{"formula": "lithium copper antimonide (Li2CuSb)", "sg": "No. 216", "xc": "DFT (r2SCAN)", "mean atomic volume [Å^3/atom]": 15.7}
{"formula": "ZnSnBr6", "sg": "R-3", "xc": "DFT-PBEsol", "mean atomic volume [Å^3/atom]": 27.3}
{"formula": "Rb4TeHI", "sg": "No. 107", "xc": "DFT (r2SCAN)", "mean atomic volume [Å^3/atom]": 41.2}
{"formula": "Rh-Pt-Pd compound RhPt2Pd", "sg": "No. 123", "xc": "r2SCAN+rVV10", "mean atomic volume [Å^3/atom]": 14.6}
{"formula": "tin lead oxide (Sn3Pb5O12)", "sg": "No. 1", "case": "-0.5% biaxial strain parallel to (001)", "xc": "DFT-PBEsol", "mean atomic volume [Å^3/atom]": 14.6}
{"formula": "Ba2YAsO6", "sg": "No. 225", "xc": "DFT (r2SCAN)", "mean atomic volume [Å^3/atom]": 13.8}
{"formula": "Ba-Sr-Zn compound BaSrZn", "sg": "No. 123", "xc": "PET-MAD-S 1.6 (machine-learned potential)", "mean atomic volume [Å^3/atom]": 40.3}
{"formula": "gallium telluride (Ga2Te5)", "sg": "No. 36", "xc": "optB88-vdW", "mean atomic volume [Å^3/atom]": 34.0}
{"formula": "vanadium gallium oxide (VGaO3)", "sg": "No. 148", "xc": "hybrid DFT (HSE06)", "mean atomic volume [Å^3/atom]": 9.9}
{"formula": "LaFBrI", "sg": "No. 160", "xc": "BEEF-vdW", "mean atomic volume [Å^3/atom]": 31.6}
{"formula": "VRh", "sg": "Cmcm", "xc": "rev-vdW-DF2", "mean atomic volume [Å^3/atom]": 13.5, "expt.": "VRh (P4/mmm): volume = 13.58 Å³/atom (diffraction)"}
{"formula": "Sr4Pd4Sb3As", "sg": "Imm2", "xc": "DFT-PBEsol", "mean atomic volume [Å^3/atom]": 25.7}